Calculations on Cs2AgAuCl6 (space group P-1) with r2SCAN+rVV10 yield a magnetic moment of 0.00 μB/atom.
With HSE06, we obtain for cubic perovskite KMnF3 (space group Pm-3m) a calculated band gap of 5.10 eV.
With HSE06, we obtain for ThRaBr₆ (space group C2/m) a calculated least direct gap of 4.29 eV.
With the RPA on formation and cohesion (on PBE's orbitals), we obtain for LaHSe (space group P-6m2) a formation energy by the RPA of -1.65 eV per atom.
With r2SCAN+rVV10, we obtain for Ag₃Cs₃C₁₆Cl₆ (space group Pc) (non-spin-polarized) a volume of 18.0 Å³/atom.
With PBE, we obtain for Ta₃B₂ (space group P4/mbm) a density of 14.75 g/cm³, an energy above competing phases of -22 meV/atom, a cohesive energy of 8.06 eV/atom and a states at Fermi level of 0.26 per eV per atom. Measurements on it find a density of 15 g/cm³ (X-ray).
Calculations on FeKO₂ (space group Ima2) with HSE06 yield a mean altermagnetic splitting in HSE06 of 0.055 eV.
Calculations on CrGeO₄ (space group I4₁/a) with r2SCAN+U yield a formation energy of -1.97 eV/atom.
With r2SCAN's bands with HSE06's correction to the gap (with spin-orbit coupling), we obtain for SnCaSr (space group F4̄3m) (temperature: 300, doping: 20) a calculated band gap with spin-orbit coupling, negative for an overlap of 0.97 eV.
Calculations on Ti₄NiN₃ (space group P6₃/mmc) with PBE yield a bulk modulus of 217 GPa.
With r²SCAN, we obtain for Th₃Si₂ (space group P4/mbm) a formation energy of -0.68 eV/atom. When Th3Si2 (P4/mbm) is measured, the formation enthalpy is -284.9 kJ/mol (tetragonal, 298 K).
With r2SCAN+rVV10, we obtain for AlAuS₂ (space group Fdd2) a density of 5.66 g/cm³ and a cohesive energy of 4.14 eV/atom.
With r2SCAN+U, we obtain for NaSrVO4 (space group P3) a magnetic moment of 0.00 μB/atom.
With HSE06+D3, we obtain for CoO (space group P6₃/mmc) a magnetic moment of 0.00 μB/atom.
Calculations on Ag₂KAs (space group I4₁/amd) with HSEsol yield a formation energy of -0.12 eV/atom.
With HSE06, we obtain for TaSCl (space group R3m) a calculated band gap of 1.23 eV.
With r²SCAN, we obtain for Zn₂Li₃CsSe₄ (space group Imm2) a formation energy of -1.21 eV/atom.
With r²SCAN, we obtain for ZnYCsTe₃ (space group Cmcm) a density of 5.02 g/cm³, an energy above competing phases of -23 meV/atom and a cohesive energy of 3.50 eV/atom. When ZnYCsTe3 (Cmcm) is measured, the density is 5.229 g/cm³ (orthorhombic, 153 K, X-ray density).
Calculations on Cs2PtBr5 (space group P4/mmm) (no spin) with r2SCAN+rVV10 yield a density of 4.88 g/cm³, a cohesive energy of 3.15 eV/atom and a states at Fermi level of 0.055 per eV per atom.
Calculations on Zn₂Au₂U (space group I4/mmm) with PBE yield a density of 12.57 g/cm³, an energy above competing phases of 62 meV/atom, a cohesive energy of 3.07 eV/atom and a states at Fermi level of 1.16 per eV per atom.
With r²SCAN, we obtain for TaB₂ (space group P6₃/mmc) a formation energy of -0.71 eV/atom. In the lab, TaB2 (P6/mmm) shows a formation enthalpy of -50 kcal/mol, or -0.723 eV/atom (298 K).
With r2SCAN+U, we obtain for V₂Zr₂ScF₁₅ (space group R3c) a formation energy of -3.77 eV/atom.
Calculations on Er7Au2Po2 (space group Imm2) (element: F) with r²SCAN (remark: 4f levels left out) yield a mean binding energy of F in the voids of 5.48 eV, a swelling on filling with F of 4.7 %, a F atoms taken up per formula unit of 2, an energy above rivals once filled with F of 93 meV per atom and a mean binding energy of the F that fills it of 5.48 eV.
With PBE, we obtain for B2 HfNi (space group Pm-3m) a formation energy of -0.42 eV/atom. When HfNi (Cmcm) is measured, the formation enthalpy is -96.6 kJ/mol (298 K, direct synthesis calorimetry).